Calculated properties

Formula  Symmetry  Case  Method  Result  observed
SnCdO₂  P4mm  -  PBE+D3(BJ)  lattice constant a 3.968 Å; lattice constant c 4.326 Å; density 6.415 g/cm³; mean distance to the nearest neighbour 2.221 Å  -
NiZn₂O₃  P-3m1  under biaxial strain of -2% in the (0001) plane  GGA-PBE  lattice constant a 2.979 Å; lattice constant c 7.545 Å; density 6.801 g/cm³; mean distance to the nearest neighbour 2.125 Å; shortest distance from Zn to its first shell of neighbours 2.139 Å; longest distance from Zn to its first shell of neighbours 2.142 Å  -
SnAg₂Au₃  C2/m  -  GGA-PBEsol  lattice constant a 8.994 Å; lattice constant b 4.873 Å; lattice constant c 5.739 Å; density 14.32 g/cm³; mean distance to the nearest neighbour 2.830 Å; β of the conventional cell 121.4 °  -
ZrAl₂CaO₆  R32  -  GGA-PBEsol  lattice constant a 5.208 Å; lattice constant c 12.52 Å; density 4.763 g/cm³; mean distance to the nearest neighbour 1.932 Å; shortest distance from Al to its first shell of neighbours 1.852 Å; longest distance from Al to its first shell of neighbours 1.927 Å  -
PdCuNi₂Co₂  P3m1  uniaxially strained by -1% along [0001]  GGA-PBE  lattice constant a 2.583 Å; lattice constant c 24.72 Å; density 9.418 g/cm³; mean distance to the nearest neighbour 2.478 Å; shortest distance from Cu to its first shell of neighbours 2.534 Å; longest distance from Cu to its first shell of neighbours 2.583 Å  -
Ru₂Ba₂N₃F₃  Fmm2  uniaxially strained by -0.8% along [100]  GGA-PBE  lattice constant a 7.694 Å; lattice constant b 14.00 Å; lattice constant c 7.257 Å; density 4.894 g/cm³; mean distance to the nearest neighbour 2.230 Å; shortest distance from Ru to its first shell of neighbours 1.741 Å  -
AgKH₂S₂  P-4m2  at p = 8 GPa  GGA-PBEsol  lattice constant a 5.049 Å; lattice constant c 3.413 Å; density 4.067 g/cm³; mean distance to the nearest neighbour 1.802 Å; mean distance from the Ag site to its 8 nearest neighbours 2.727 Å  -
Au₃Ag₃Sb₂  R3m  at p = 8 GPa  GGA-PBEsol  lattice constant a 4.658 Å; lattice constant c 22.80 Å; density 13.46 g/cm³; mean distance to the nearest neighbour 2.835 Å; shortest distance from Ag to its first shell of neighbours 2.813 Å; longest distance from Ag to its first shell of neighbours 3.296 Å  -
Co2Al5  P63/mmc  +2.4% biaxial strain in the (0001) plane  GGA-PBEsol  lattice constant a 7.792 Å; lattice constant c 7.437 Å; density 4.293 g/cm³; mean distance to the nearest neighbour 2.404 Å; shortest distance from Al to its first shell of neighbours 2.355 Å; longest distance from Al to its first shell of neighbours 3.164 Å  unstrained Co2Al5 (Co2Al5 type, P63/mmc): a = 7.671, c = 7.608 Å; unstrained Co2Al5 (P63/mmc): density 4.329 g/cm³ (X-ray)
ReMoS₂Se₂  Cm  under biaxial strain of +0.8% in the (100) plane  PBE+D3(BJ)  lattice constant a 12.43 Å; lattice constant b 3.197 Å; lattice constant c 5.599 Å; density 7.617 g/cm³; mean distance to the nearest neighbour 2.430 Å; shortest distance from Mo to its first shell of neighbours 2.398 Å  -
hcp Os  -  at p = 5 GPa  GGA-PBEsol  lattice constant a 2.719 Å; lattice constant c 4.297 Å; density 22.97 g/cm³; mean distance to the nearest neighbour 2.661 Å; shortest distance from Os to its first shell of neighbours 2.661 Å; longest distance from Os to its first shell of neighbours 2.719 Å  Os (P63/mmc) at ambient pressure: density 22.6 g/cm³ (293 K, given as specific gravity); Os (hexagonal, P63/mmc) at ambient pressure: a = 2.74, c = 4.33 Å
YSc3AlInN6  Pmm2  -  GGA-PBEsol  lattice constant a 3.194 Å; lattice constant b 4.576 Å; lattice constant c 9.526 Å; density 5.363 g/cm³; mean distance to the nearest neighbour 2.221 Å  -
Ni₅PtMn₂  Pmmm  uniaxially strained by +1% along [100]  GGA-PBEsol  lattice constant a 3.612 Å; lattice constant b 3.579 Å; lattice constant c 7.100 Å; density 10.83 g/cm³; mean distance to the nearest neighbour 2.489 Å; shortest distance from Pt to its first shell of neighbours 2.542 Å  -
Sb₂S₂Te  I4/mmm  at p = 2 GPa  GGA-PBE  lattice constant a 4.478 Å; lattice constant c 12.44 Å; density 5.795 g/cm³; mean distance to the nearest neighbour 2.844 Å; shortest distance from Te to its first shell of neighbours 3.582 Å; longest distance from Te to its first shell of neighbours 3.832 Å  -
Ga₂InBiO₆  R3  -  GGA-PBE  lattice constant a 5.412 Å; lattice constant c 14.69 Å; density 7.474 g/cm³; mean distance to the nearest neighbour 2.047 Å; shortest distance from Ga to its first shell of neighbours 1.976 Å; longest distance from Ga to its first shell of neighbours 2.119 Å  -
Pb2TiSnO6  P4/mmm  at 15 GPa  GGA-PBEsol  lattice constant a 3.913 Å; lattice constant c 7.784 Å; density 9.434 g/cm³; mean distance to the nearest neighbour 2.084 Å; shortest distance from Pb to its first shell of neighbours 2.711 Å; longest distance from Pb to its first shell of neighbours 2.809 Å  -
Ru₇Nb₅TaTi  Amm2  uniaxially strained by -1% along [100]  GGA-PBE  lattice constant a 3.048 Å; lattice constant b 4.472 Å; lattice constant c 32.41 Å; density 10.53 g/cm³; mean distance to the nearest neighbour 2.657 Å; shortest distance from Ru to its first shell of neighbours 2.560 Å  -
cubic double perovskite NbYBa₂O₆  -  -  GGA-PBE  lattice constant a 8.504 Å; density 5.967 g/cm³; mean distance to the nearest neighbour 2.231 Å; shortest distance from Ba to its first shell of neighbours 3.009 Å; longest distance from Ba to its first shell of neighbours 3.009 Å  a = 8.432 Å (diffraction), density 6.11 g/cm³
NiCo₃SiGe  P3m1  -  GGA-PBEsol  lattice constant a 3.910 Å; lattice constant c 4.901 Å; density 8.602 g/cm³; mean distance to the nearest neighbour 2.325 Å  -
Hf4CoP  P4/mcc  -  GGA-PBE  lattice constant a 6.347 Å; lattice constant c 5.344 Å  -
CaSrC₂O₆  Pmc2₁  -  r²SCAN  lattice constant a 5.263 Å; lattice constant b 6.407 Å; lattice constant c 7.341 Å; density 3.323 g/cm³; mean distance to the nearest neighbour 1.524 Å; shortest distance from Sr to its first shell of neighbours 2.565 Å  a = 5.214, b = 6.43, c = 7.301 Å (diffraction, on the paper's own axes)
ZrPtS4  P2/m  -3% biaxial strain in the (100) plane  PBE+D3(BJ)  lattice constant a 5.764 Å; lattice constant b 3.503 Å; lattice constant c 5.656 Å; density 6.038 g/cm³; mean distance to the nearest neighbour 2.441 Å; shortest distance from Pt to its first shell of neighbours 2.409 Å  -
PbSiP₂  P3m1  under biaxial strain of -0.5% in the (0001) plane  PBE+D3(BJ)  lattice constant a 3.701 Å; lattice constant c 8.469 Å; density 4.912 g/cm³; mean distance to the nearest neighbour 2.344 Å; shortest distance from Si to its first shell of neighbours 2.205 Å; longest distance from Si to its first shell of neighbours 2.335 Å  -
cubic PbHfO3  Pm-3m  started as Pm-3m  GGA-PBE  lattice constant a 4.164 Å; density 9.976 g/cm³; mean distance to the nearest neighbour 2.254 Å; shortest distance from Pb to another atom 2.944 Å  -